Lattice constant a, by material and method

LaOI (P4/nmm): calculated: PBE+D3(BJ) 4.139 Å; DFT (PBEsol) 4.112 Å; r²SCAN+D3(BJ) 4.149 Å | expt.: 4.14 Å (PbFCl type)
ErCo4B4 (P42/nmc): calculated: DFT (PBE) 4.991 Å | expt.: 5.016 Å (298 K)
Mn5Si3O12 (Ia-3d): calculated: vdW-DF-cx 11.79 Å; rev-vdW-DF2 11.82 Å; AM05 11.78 Å | expt.: 11.85 Å (diffraction)
CsNbN2 (Fd-3m): calculated: hybrid DFT (HSE06) 8.858 Å | expt.: 8.74 Å (single crystal, single-crystal X-ray diffraction)